DFT results

| Formula | Symmetry | Case | Functional | Remark | Calculated smallest valence-to-conduction band gap at the same k-point [eV] | expt. |
|---|---|---|---|---|---|---|
| titanium platinum sulfide (TiPt2S6) | P-3m1, No. 164 | using the TiSn2S6 cell parameters | PBE | - | 0.539 | - |
| high quartz (silicon(IV) oxide) | - | - | PBEsol | - | 5.892 | SiO2 (P42/mnm): optical gap = 8.75 eV (single crystal, 290 K, optical absorption threshold) |
| SrAs2O6 | P-31m, No. 162 | 8 GPa | GW (G0W0@PBE) | - | 7.002 | - |
| gallium scandium oxide (GaSc3O6) | R-3, No. 148 | 6 GPa | HSE06 | - | 6.311 | - |
| Mg2ZrGeO6 | R3, No. 146 | - | HSE06 | - | 5.578 | - |
| SnGe4SeTe4 | Cm, No. 8 | biaxial ε∥ = -1%, (010) plane | HSE06@PBE | - | 0.662 | - |
| lithium copper oxide (Li3CuO3) | P4_2/mnm, No. 136 | biaxial ε∥ = -1.5%, (001) plane | B3LYP | - | 3.194 | - |
| SnGe3S2Se2 | Pm, No. 6 | - | GW (G0W0@PBE) | - | 1.394 | - |
| tin(IV) oxide | P6_222, No. 180 | - | PBE+D3(BJ) | - | 1.783 | SnO2 (P42/mnm): band gap = 3.6 eV (n-type) |
| SnSiGe2O8 | Imm2, No. 44 | - | PBEsol | - | 1.748 | - |
| copper indium gallium oxide (Cu2InGaO4) | P-3m1, No. 164 | 3 GPa | HSE06 | - | 3.109 | - |
| sodium strontium indium phosphide (NaSrIn3P4) | P-43m, No. 215 | biaxial ε∥ = +3%, (001) plane | PBE | doubtful: the gap is so narrow that the bands may be crossed or inverted | 0.049 | - |
| caesium dihydrogen phosphate | P2_1/m, No. 11 | biaxial ε∥ = -1.5%, (001) plane | HSE06@PBE | - | 7.059 | - |
| Mg6S5Te | P3m1, No. 156 | - | PBE | - | 1.312 | - |
| Ge2TeSe | Pmc2_1, No. 26 | - | GW (G0W0@PBE) | - | 0.612 | - |
| magnesium diiodide | - | nanosheet, +1.6% in-plane uniaxial strain perpendicular to the shortest lattice vector | HSE06@PBE | - | 5.040 | - |
| alpha-gallium sesquioxide | R-3c, No. 167 | 1.5 GPa | HSE06@PBE | - | 4.314 | Ga2O3 (α (corundum), R-3c) at ambient pressure: smallest direct gap = 5.3 eV |
| calcium tin zinc oxide (CaSnZnO3) | P4mm, No. 99 | 4 GPa | revTPSS | - | 0.656 | - |
| sodium lithium niobium oxide (NaLiNb2O6) | R3, No. 146 | - | PBE | - | 3.094 | - |
| 2H-CuGaO2 | P63/mmc | - | r²SCANh | - | 3.260 | CuGaO2 (Pna21): optical gap = 1.47 eV (at an unstated temperature, by diffuse reflectance, on a powder) |
| lithium silver fluoride (LiAgF2) | R-3m, No. 166 | uniaxial strain ∥ [1-100]: -3% | PBEsol | - | 2.911 | - |
| bismuth gallium oxide (BiGaO3) | R3c, No. 161 | - | HSE06@PBE | - | 4.628 | - |
| AlB3N4 | P-43m, No. 215 | - | PBEsol | - | 3.442 | - |
| rhombohedral lanthanum gallium oxide | R-3c, No. 167 | biaxial ε∥ = +2.4%, (0001) plane | GW (G0W0@PBE) | - | 4.344 | unstrained LaGaO3 (Pnma): band gap = 4.4 eV |